DFT results

| Formula | Symmetry | Case | measured | Functional | Remark | Result |
|---|---|---|---|---|---|---|
| TiLi2Cs2Se4 | C222, No. 21 | - | - | DFT-r2SCAN | - | formation enthalpy -1.53 eV atom⁻¹ |
| CrRbSe2 (11-20) surface | R-3m, No. 166 | 7.6-Å-thick slab | - | optB88-vdW | - | magnetic moment per atom 0.75 μB per atom |
| gamma′-GaSe | - | two-dimensional structure, number of layers: 1 | GaSe (monolayer, P-6m2): band gap 3.5 eV (monolayer, film, scanning tunnelling spectroscopy) | HSE06+D3 | - | calculated band gap E_g 2.78 eV |
| ScTeI | Pmmn, No. 59 | two-dimensional structure, 2L | - | HSE06+D3 | - | E_vac − E_CBM 4.10 eV |
| SnRhTe (001) surface | P21/c, No. 14 | 12.0-Å-thick slab | - | PET-OMAD-S+D3(BJ) (machine-learned potential) | - | surface formation energy 1.32 J/m^2 |
| TlAgI2 (100) surface | I4/mcm, No. 140 | 4.1-Å-thick slab | - | DFT-HSE06 | - | surface formation energy 0.09 J/m^2 |
| Al3TiHf12 | P4/mmm, No. 123 | neutral Hf self-interstitial (Hf_i), 32 atoms per supercell | - | DFT-PBEsol | - | DOS near E_F (about ±0.4 eV) 0.933 states/eV per atom |
| Fe2MnB (110) surface | I-4, No. 82 | 11.8-Å-thick slab | - | DFT-PBEsol | doubtful | surface formation energy 2.97 J/m^2 |
| Cu8AuNi2 | C2/m, No. 12 | - | - | MACE-MPA-0 (machine-learned potential) | - | min. optical phonon freq. at Γ (imag. as negative) 92.65 1/cm |
| Ag3PO4 | R3c, No. 161 | Ge substituting for P (Ge_P), 1 of 8 replaced | - | optB88-vdW | - | calculated largest spacing between adjacent energy levels near the Fermi level 0.507 eV; calculated highest occupied to lowest unoccupied eigenvalue gap 0.000 eV |
| BaCuSbTe3 | P21/m | - | - | DFT-PBEsol | without LO-TO splitting | highest optical phonon frequency at Γ 164 1/cm |
| EuLaI4 | C2/c | - | - | DFT-HSE06 | doubtful | DOS near E_F (about ±0.4 eV) 0.119 states/eV per atom |
| Ti2TaHfSe8 | Cm, No. 8 | two-dimensional structure, number of layers: 1 | - | r²SCAN+D3(BJ) | - | calculated band gap E_g 0.00 eV |
| AgYOSe | R-3m, No. 166 | - | - | DFT-HSE06 | - | calculated minimum vertical band gap 1.655 eV; hole effective mass (harmonic mean over directions) 0.770 m0 |
| Ti2Zr2As4TeSe3 | C2, No. 5 | - | - | DFT-r2SCAN | - | volumetric mass density 6.522 g/cc; mean nearest-neighbor separation 2.650 Å; unit-cell parameter a 6.347 Å; unit-cell parameter b 12.73 Å; cell parameter along the c axis 6.349 Å; β angle of the conventional unit cell 110.7 deg |
| Bi2Sb2Se3Te3 | C2/m | neutral Te vacancy (6-fold site), 30-atom cell, from the pure elements | - | r²SCAN+rVV10 | doubtful: it includes the strain energy of another functional's geometry | E_form 2.17 eV |
| Al2CuPt2 | P4/mbm, No. 127 | neutral Cu vacancy (V_Cu), relative to the pure elements, supercell of 30 atoms | - | DFT-r2SCAN | - | E_form 0.26 eV |
| Ta2RuAl3 | P63/mmc | (10-10) surface, 13.3 Å film | - | optB88-vdW | - | calculated band gap E_g 0.00 eV |
| NaRb2As | P63/mmc, No. 194 | Te substituting for As (Te_As), 1 of 8 replaced | - | r²SCAN+D3(BJ) | doubtful | total spin moment per cell 0.250 μB; maximum atom-resolved spin moment 0.007 μB |
| Ni3Au2In2 | R-3m | (0001) surface, 13.3 Å film | - | r²SCAN+rVV10 | - | surface formation energy 1.49 J/m^2 |
| SnCaSr (110) surface | F-43m, No. 216 | 16.3-Å-thick slab | - | HSEsol | doubtful: it includes the strain energy of another functional's geometry | surface formation energy 0.60 J/m^2 |
| Pt2IrY3Mg3 | P31m, No. 157 | neutral Mg vacancy (V_Mg), relative to the pure elements, supercell of 27 atoms | - | DFT (LDA) | doubtful: it includes the strain energy of another functional's geometry | E_form 2.25 eV |
| Al5Co6Ti | Cmmm, No. 65 | neutral Al antisite on the Co site (Al_Co) (next to 7 Al and 1 Ti), 36 atoms per supercell | - | HSE12s | - | spin polarization near the Fermi level -39.03 %; total spin moment per cell 17.42 μB; maximum atom-resolved spin moment 1.591 μB |
| AlGa4Rh | I4/mcm, No. 140 | Fe substituting for Al (Fe_Al), Fe doping level: 25% | - | PBEsol+SOC | - | DOS near E_F (about ±0.4 eV) 0.423 states/eV per atom; total spin moment per cell 2.367 μB; maximum atom-resolved spin moment 2.469 μB; maximum absolute m_orb over all atomic sites 0.090 μB |